DFT results

At the DFT (r2SCAN) level, AgTlTe2 (space group I-42d) shows a Hill-averaged shear modulus GH of 12.42 GPa, an E_VRH of 33.59 GPa, an elastic tensor component C11 of 47.12 GPa, an elastic tensor component C12 of 33.25 GPa, an elastic tensor component C13 of 33.19 GPa and an elastic tensor component C33 of 47.91 GPa.
According to DFT (r2SCAN), NaBaTiBiO6 (space group F-43m) (+1% biaxial strain in the (001) plane, other dimensions held) (remark: doubtful) has a me* of 0.34 m_0.
According to HSE06+D3(BJ), C8H7ClO2Ru (space group P-1) (+2% biaxial strain in the (001) plane) has a computed minimum direct band gap of 4.015 eV.
According to DFT (r2SCAN), Hf3Ni3Ge2Si (space group P-62m) (+3.6% biaxial strain in the (10-10) plane) (remark: doubtful) has an E_strained − E_unstrained of 29.58 meV/atom.
At the AM05 level, InAl3SbAs3 (space group P3m1) shows a ΔHf of -0.27 eV per atom.
At the DFT (PBEsol) level, SrAg4 (space group I4/mmm) shows a volume per atom of 22.3 Å³/atom.
At the DFT (r2SCAN) level, Al2PAs (space group R-3m) (on the lattice of Ga2PAs) shows an elastic tensor component C33 of 183.9 GPa, an elastic tensor component C44 of 37.15 GPa, a Poisson's ratio (Hill) of 0.278, a polycrystalline P-wave velocity of 6.882 km s⁻¹, a vt (polycrystal) of 3.814 km s⁻¹ and an elastic-constant Debye temperature TD of 453.6 K.
Experimentally, CaFeOS (P63mc) has a volume of 17.29 Å³/atom (293 K, diffraction). According to MACE-MPA-0 (machine-learned potential), CaFeOS (space group Cmc21) has a volume per atom of 18.7 Å³/atom.
At the PBEsol+SOC level, KU2Te6 (space group Immm) shows a N(E) within ~0.2 eV of EF of 1.328 states/eV per atom, a maximum atom-resolved spin moment of 1.597 Bohr magnetons and a maximum absolute m_orb over all atomic sites of 2.306 Bohr magnetons.
At the SCAN0 level, Hf2TiSiO8 (space group P2/m) shows a computed minimum direct band gap of 4.903 eV.
At the PET-MAD-S 1.6 (machine-learned potential) level, MgTi4N5 (space group Immm) shows a ΔHf of -1.85 eV per atom.
In experiments on C6H8B2O4 (P-1), a = 4.989, b = 5.305, c = 7.368 Å (293 K, X-ray diffraction, on the paper's own axes). According to HSE06+D3, C6H8B2O4 (space group P-1) has a lattice constant a of 4.912 Å, a length of lattice vector b of 5.272 Å, a length of lattice vector c of 7.264 Å, a theoretical density of 1.538 g/cc, an average nearest-neighbor distance ⟨dNN⟩ of 1.102 Å and a shortest B–neighbor distance in the first coordination shell of 1.364 Å.
At the PBEsol+DMFT level, TiCo4Ge3 (space group I4/mmm) (-2.4% biaxial strain in the (001) plane) shows a long-time d-shell moment in the paramagnet (maximum over sites) of 0.307 Bohr magnetons, a highest instantaneous on-site magnetic moment of the d electrons of 1.579 Bohr magnetons and a quasiparticle mass enhancement of 1.564.
At the DFT (PBEsol) level, Fe2AlSe2 (space group I4/mmm) shows a N(E) within ~0.2 eV of EF of 0.514 states/eV per atom, a spin polarisation in the vicinity of the Fermi level of 3.19 %, a maximum atom-resolved spin moment of 2.598 Bohr magnetons, a magnetocrystalline anisotropy energy (positive for an easy axis) of 0.166 meV/atom, a MAE per unit volume (positive for easy-axis anisotropy) of 1.559 MJ/m³ and an orbital magnetic moment of the most magnetic element of 0.072 Bohr magnetons.
According to rev-vdW-DF2, NaH2I (space group P21/m) (remark: doubtful) has a mh* (harmonic average over directions) of 1.280 m_0.
According to DFT (PBEsol), Rb2PdH6 (space group Fm-3m) has a wavenumber of the lowest-lying optical phonon at the Brillouin zone centre (negative if imaginary) of 74.94 1/cm.
According to PET-MAD-S 1.6 (machine-learned potential), Zr2ZnC (space group P63/mmc) has a volume per atom of 16.9 Å³/atom.
According to PET-OMat-S (machine-learned potential), La6BiSe8 (space group Fm-3m) has a volume per atom of 30.0 Å³/atom.
According to r²SCAN+D3(BJ), Ag3Pd5 (space group C2/m) (C2/m order with 54% unlike pairs) (remark: doubtful: it includes the strain energy of another functional's geometry) has a ΔE relative to the Imm2 configuration of -0.890 meV/atom.
According to rev-vdW-DF2, WNb3S4Se2Te2 (space group P3m1) has a N(E) within ~0.4 eV of EF of 0.695 states/eV per atom.
According to BEEF-vdW, PdAgCuSe4 (space group Imma) has a N(E) within ~0.4 eV of EF of 0.614 states/eV per atom.
At the r²SCAN+rVV10 level, Ta2GaCl6 (space group C2/m) (-1% biaxial strain in the (001) plane) shows a computed Eg of 0.00 eV.
At the DFT (PBEsol) level, Cs2AuAs (space group Cmcm) shows a ΔHf of -0.49 eV per atom.
According to DFT (r2SCAN), Ba2MgAgAl4 (space group C2/m) (+0.8% uniaxial strain along [010]) has a N(E) within ~0.2 eV of EF of 0.599 states/eV per atom, an E_strained − E_unstrained of 0.474 meV/atom and a σ_uniaxial (tensile > 0) of 0.544 GPa.